DFT results

| Formula | Space group | System | Functional | Volume [Å³ per atom] | expt. |
|---|---|---|---|---|---|
| MnCo2Pd | P4mm | at 3 GPa | PET-OMat-S (machine-learned potential) | 12.6 | - |
| tetragonal BaMgTe$_{2}$ | #123 | - | PET-OMAD-S (machine-learned potential) | 35.3 | - |
| Cr3N | P6322 | - | PET-OMat-S (machine-learned potential) | 10.1 | - |
| monoclinic AgGaTe$_{2}$O$_{8}$ | #12 | - | MACE-MPA-0 (machine-learned potential) | 16.1 | - |
| ε-TaN | #189 | -0.8% (0001) biaxial strain | r2SCAN | 11.2 | unstrained TaN (P-62m): volume 11.34 Å³/atom (diffraction) |
| TaVNbRu | Imma | - | r2SCAN | 15.6 | - |
| orthorhombic TiTa$_{2}$Mo$_{3}$ | #35 | - | SevenNet-l3i5 (machine-learned potential) | 16.7 | - |
| Mg3GeSe4 | I-42m | - | r2SCAN | 27.6 | - |
| cubic ScRhNiCd | #216 | - | PET-OMat-S (machine-learned potential) | 16.1 | - |
| monoclinic Cu$_{2}$Sc$_{2}$STe$_{3}$ | #5 | +1% (100) biaxial strain | r2SCAN | 23.7 | - |
| TiHfZr2 | P4/mmm | - | r2SCAN | 21.6 | - |
| tetragonal HgPbS$_{2}$ | #115 | under an applied pressure of 0.5 GPa | rVV10 | 31.4 | - |
| orthorhombic Ta$_{3}$HfC$_{4}$ | #47 | - | r2SCAN | 11.4 | - |
| 6H-ZnS | - | under an applied pressure of 3 GPa | r2SCAN+D4 | 18.7 | ZnS (4-layer polytype, P63mc) at ambient pressure: volume 19.81 Å³/atom (diffraction) |
| rhombohedral CsKLuInCl$_{6}$ | #146 | - | PET-MAD-S 1.6 (machine-learned potential) | 33.4 | - |
| rhombohedral BeHgMg$_{2}$S$_{4}$ | #160 | - | LDA | 20.4 | - |
| cubic Sc$_{2}$IrCu | #225 | +2.4% (110) biaxial strain | LDA | 16.0 | - |
| tetragonal SrCuTeF | #129 | +2.4% axial strain in the [100] direction | rev-vdW-DF2 | 21.0 | - |
| orthorhombic Zn$_{2}$TiO$_{4}$ | #74 | - | r2SCAN | 10.8 | Zn2TiO4 (P4322): volume 10.81 Å³/atom (diffraction) |
| cubic MgInCl$_{3}$ | #221 | - | HSE06 | 24.8 | - |
| SeTe2 | P1 | - | rVV10 | 32.4 | - |
| rhombohedral K$_{2}$PbSe$_{2}$O$_{8}$ | #166 | - | r2SCAN | 15.3 | - |
| tetragonal TiAu$_{4}$ | #87 | - | HISS+SOC | 16.6 | - |
| tetragonal In$_{4}$SnGeS$_{2}$ | #82 | - | r2SCAN | 29.4 | - |